- In5P3As2 (space group I-4m2): PBE polycrystalline shear modulus in the Voigt-Reuss-Hill approximation 28.37 GPa, Young's modulus E in the Hill approximation 72.50 GPa, elastic tensor component C11 98.38 GPa, elastic tensor component C12 23.24 GPa, elastic tensor component C13 41.76 GPa, elastic tensor component C33 79.13 GPa
- Hf5Al2C3 (space group No. 166): PET-OMat-S (machine-learned potential) polycrystalline shear modulus in the Voigt-Reuss-Hill approximation 106.7 GPa, Young's modulus E in the Hill approximation 258.2 GPa, elastic tensor component C11 301.3 GPa, elastic tensor component C12 76.12 GPa, elastic tensor component C13 74.36 GPa, elastic tensor component C33 283.8 GPa
- Y2GaN3 (space group No. 164), under an applied pressure of 10 GPa: r2SCAN polycrystalline shear modulus in the Voigt-Reuss-Hill approximation 90.22 GPa, Young's modulus E in the Hill approximation 238.3 GPa, elastic tensor component C11 360.7 GPa, elastic tensor component C12 173.4 GPa, elastic tensor component C13 132.5 GPa
- barium metastannate (space group No. 221), in the unit cell of BaPbO3: MACE-MPA-0 (machine-learned potential) polycrystalline shear modulus in the Voigt-Reuss-Hill approximation 58.54 GPa, Young's modulus E in the Hill approximation 134.6 GPa, elastic tensor component C11 127.2 GPa, elastic tensor component C12 32.58 GPa, elastic tensor component C44 67.52 GPa, Poisson's ratio ν_H in the Hill approximation 0.150; vs observed: unstrained BaSnO3 (Pm-3m): Poisson's ratio = 0.221 (polycrystal, 95% dense, ultrasonic pulse-echo); unstrained BaSnO3 (cubic, Pm-3m): shear modulus = 99.9 GPa (ceramic), Young's modulus = 244 GPa (ceramic, 298 K, about 95% dense)